| Compound | Space group | System | Theory | Remark | Result | experiment |
|---|---|---|---|---|---|---|
| Zr2VN3 | No. 71 | (010) surface plane, thickness t = 4.5 Å | LDA | - | D(E) averaged from about 0.2 eV below to about 0.2 eV above EF 0.656 states/eV per atom; spin polarization around the Fermi energy 21.47 %; largest local magnetic moment (spin contribution) 0.539 μ_B | - |
| MgHf2O5 | Cmcm | (001) surface, 5.2 Å film | HSE06@PBE | - | electron affinity 1.9 eV | - |
| ordered W0.5Mo0.5CuAl4 | No. 149 | point defect Ga(Al) (next to 6 Al, 3 Cu and 3 W), 1 in every 24 substituted | HSE06 | - | ΔE_sub 0.2 eV | - |
| Y2ScGa6 | No. 191 | - | MACE-MPA-0 (machine-learned potential) | doubtful: the cell is unstable against strain in DFT | elastic constant C44 56.98 GPa; Poisson's ratio from the Hill-averaged bulk and shear moduli 0.247; polycrystalline P-wave velocity 4.561 km/s; isotropic aggregate VS 2.643 km/s; ΘD (elastic) 320.5 K | - |
| ordered W0.8Mo0.2Si2 | No. 12 | - | MACE-MPA-0 (machine-learned potential) | - | compression modulus 298 GPa | - |
| Ta2Te3 | No. 11 | - | r2SCAN | - | computed bandgap 0.0 eV | - |
| HfGeO4 (hafnium germanate) | No. 141 | (110) surface plane, thickness t = 11.8 Å | HSE06 | - | computed Eg^dir 5.383 eV | - |
| LiInS2 | Pna21 | (100) surface, 10.3 Å film | MVS | - | electron affinity 3.7 eV | - |
| TaRhSi | No. 62 | (100) surface plane, thickness t = 9.5 Å | BEEF-vdW | - | work function φ 5.0 eV | - |
| Zr2PtAu3 | No. 99 | point defect Hf(Zr) (next to 6 Au and 4 Pt), 1 in every 8 substituted | r²SCAN+rVV10 | - | ΔE_sub 0.0 eV | - |
| Ca2PtAuN | No. 123 | point defect S(N), 1 in every 8 substituted | r²SCAN+SOC | - | D(E) averaged from about 0.4 eV below to about 0.4 eV above EF 0.374 states/eV per atom | - |
| Sr2SnO4 (distrontium stannate) | No. 64 | point defect Sc(Sn), 16.7% Sc-doped | HISS | - | computed largest spacing between adjacent energy levels near the Fermi level 4.628 eV; computed E_LUMO − E_HOMO 1.267 eV; net spin magnetic moment per cell 1 μ_B; largest local magnetic moment (spin contribution) 0.447 μ_B | undoped Sr2SnO4 (Cmce): optical gap 4.6 eV (roughly, at an unstated temperature, by optical absorption) |
| thoreaulite (Ta2SnO6) | - | point defect Fe(Ta), 1 in every 8 substituted | r2SCAN | - | net spin magnetic moment per cell 3 μ_B | - |
| LaPdZn | No. 157 | point defect Y(La), 1 in every 9 substituted | BEEF-vdW | doubtful: it includes the strain energy of another functional's geometry | ΔE_sub 0.0 eV | - |
| MgBeZnTe3 | No. 156 | (11-20) surface plane, thickness t = 6.4 Å | MS0 | doubtful: it includes the strain energy of another functional's geometry | surface energy σ 0.3 J m-2 | - |
| SrZn2In | No. 160 | (11-20) surface plane, thickness t = 8.8 Å | r2SCAN | - | nearest-neighbor distance averaged over all atoms 2.786 angstrom; z_max − z_min of the slab's atomic positions 6.816 angstrom; shortest interatomic distance 2.494 angstrom | - |
| Ta3W4 | No. 139 | - | PET-MAD-S 1.6 (machine-learned potential) | - | elastic constant C44 95.85 GPa; Poisson's ratio from the Hill-averaged bulk and shear moduli 0.297; polycrystalline P-wave velocity 4.125 km/s; isotropic aggregate VS 2.217 km/s; ΘD (elastic) 288.0 K | - |
| Zr3TiSe8 | P-3m1 | - | OFR2 | doubtful: it includes the strain energy of another functional's geometry | mixing energy relative to TiSe2 and ZrSe2 in the P-3m1 structure 13.93 meV/atom | - |
| Ag5Cu | P4/mmm | neutral Ag vacancy (site 3 of 3), 24-atom cell | PBEsol | - | D(E) averaged from about 0.4 eV below to about 0.4 eV above EF 0.282 states/eV per atom | - |
| Ir3B2 | No. 43 | neutral point defect V(Ir) (site 1 of 2), supercell size: 30 atoms | PBEsol | - | D(E) averaged from about 0.4 eV below to about 0.4 eV above EF 0.539 states/eV per atom | - |
| ordered In0.375Ga0.625Se0.5S0.5 | No. 156 | point defect Bi(Se) (site 4 of 4), 1 in every 12 substituted | r²SCAN+D3(BJ) | - | lattice parameter a 3.787 angstrom; c-axis lattice parameter 32.22 angstrom; mean dopant–neighbour distance over the 3 closest atoms 2.658 angstrom; relative change in mean atomic volume 0.997 % | - |
| Co7NiB8 | Pm | neutral Co vacancy (site 6 of 7), 32-atom cell | PBEsol | - | D(E) averaged from about 0.4 eV below to about 0.4 eV above EF 0.375 states/eV per atom | - |
| K2Ti2O5 (potassium dititanate) | No. 12 | (010) surface plane, thickness t = 5.7 Å | PBEsol | - | ionization energy 5.4 eV | - |
| HfCoSi | No. 62 | - | HSE06 | - | D(E) averaged from about 0.4 eV below to about 0.4 eV above EF 0.463 states/eV per atom | - |
| RhCo2Ni | No. 139 | (100) surface plane, thickness t = 3.6 Å | r2SCAN | - | surface energy σ 2.3 J m-2 | - |
| CaTa2O6 (calcium metatantalate) | No. 12 | - | MACE-MPA-0+D3(BJ) (machine-learned potential) | - | atomic volume 14 Å3/atom | CaTa2O6 (Pnma): volume 12.41 Å³/atom (diffraction) |
| SnC2Si5 | P-42m | - | HSEsol | - | computed bandgap 0.0 eV | - |
| CrAl2 | No. 141 | (001) surface plane, thickness t = 11.5 Å | PBEsol | - | work function φ 4.6 eV | - |
| V7Pt | Im-3m | Pd substituting for Pt, 1 in 4 | r2SCAN | - | ΔE_sub 1.5 eV | - |
| ordered Sc0.2In0.6Al0.2N | No. 44 | - | PBEsol | - | isotropic aggregate VS 3.091 km/s; ΘD (elastic) 428.1 K | - |
| Ti4Al3 | No. 176 | (0001) surface plane, thickness t = 4.5 Å | SG4 | - | D(E) averaged from about 0.2 eV below to about 0.2 eV above EF 1.652 states/eV per atom | - |
| Cu14ZnGe | No. 38 | neutral point defect V(Cu) (site 4 of 7), supercell size: 48 atoms | LDA | - | D(E) averaged from about 0.4 eV below to about 0.4 eV above EF 0.300 states/eV per atom | - |